Computed values

At the r2SCAN+rVV10 level, silver scandium sulfide (AgScS2) in R-3m, no. 166 shows a theoretical E_gap of 1.67 eV.
According to GGA-PBEsol, intermetallic BaAg in Pm-3m, no. 221 has an ωln of 6.5 meV, an intrinsic London penetration depth of 49 nm, a ξ_clean of 547 nm and an electron–phonon coupling constant times mean square phonon energy of 31 meV².
According to r2SCAN+rVV10, sodium rhodium telluride (NaRhTe2) in R-3m, no. 166 has a ΔHf of -0.65 eV per atom.
According to r2SCAN+rVV10, PtTe in R-3m has a ΔHf of -0.33 eV per atom.
At the r²SCAN level, tungsten ruthenium phosphide (WRuP) in Pnma, no. 62 shows a net magnetic moment μ of 0.00 μB/atom.
According to r2SCAN+rVV10, cesium gallium telluride (CsGaTe2) in C2/c, no. 15 has a mass density of 4.79 g/cm³, a decomposition energy (negative if stable) of 30 meV per atom and an atomization energy per atom of 3.07 eV per atom.
According to GGA-PBEsol, PbAc2Th2O6 in I4/mmm has a net magnetic moment μ of 0.00 μB/atom.
At the r²SCAN level, intermetallic Li2Cu in I4/mmm, no. 139 shows a mass density of 2.95 g/cm³, an atomization energy per atom of 2.30 eV per atom and a DOS(EF) of 0.36 per eV per atom.
According to r2SCAN+rVV10, Ti2Au2Cd9 in I4/mmm has a net magnetic moment μ of 0.00 μB/atom.
According to r2SCAN+D4, Si2ON2 in Cmc21 has a net magnetic moment μ of 0.00 μB/atom.
At the r²SCAN level, SrLuScO4 in Cmc21 shows a ΔHf of -3.60 eV per atom.
According to HSE, PbSb2O4 in C2/m has a theoretical E_gap of 3.30 eV.
According to DD-RSH-CAM with spin-orbit coupling, calcium indium nitride (Ca3In2N4) in C2/c, no. 15 has a theoretical E_gap of 2.08 eV.
In experiments on K3As (P63/mmc), the formation enthalpy is -190 kJ/mol, or -0.48 eV/atom (298 K, thermochemical tables). At the r²SCAN level, potassium arsenide (K3As) in P63/mmc, no. 194 shows a ΔHf of -0.46 eV per atom.
At the r²SCAN level, potassium lithium gallium arsenide (KLiGa2As2) in P-6m2, no. 187 shows a volume of 22.2 Å3/atom.
According to GGA-PBEsol, SrGe3 in Pm-3m (wavelength: 532, thickness: 10) has a lowest of the three principal plasma energies of 4.95 eV, a second-largest principal plasma energy ħω_p as a fraction of the largest of 1, a R at 532 nm of 83 %, a localized surface plasmon resonance quality factor −ε1/ε2 at 532 nm of 1.79, a L* of 93 and an a* (CIE 1976 L*a*b*) of -1.